First-principles data

We ran r2SCAN, at 300 K with vibrations on tetragonal ZrGeO4 (zirconium germanate) [I41/amd, no. 141] and found that its phonon-corrected volume V at 300 K from the r2SCAN meta-GGA is 11.85 Å3/atom. In experiments on ZrGeO4 (I41/a), the volume is 10.41 Å³/atom (diffraction).

We ran r2SCAN+rVV10 on monoclinic TeSe2 [C2, no. 5] and found that its shear modulus μ is 13 GPa and its tensile modulus is 34 GPa.

We ran r2SCAN on fcc gallium and found that its crystal density is 6.45 g/cm³ and its electronic DOS g(EF) is 0.38 per eV per atom. In the lab, Ga (face-centred orthorhombic, Cmce) shows a density of 5.91 g/cm³ (293 K).

We ran r2SCAN on the (10-10) surface plane of hexagonal ScAs (scandium arsenide) [P63/mmc, no. 194] and found that its γ_surf is 0.72 J m-2.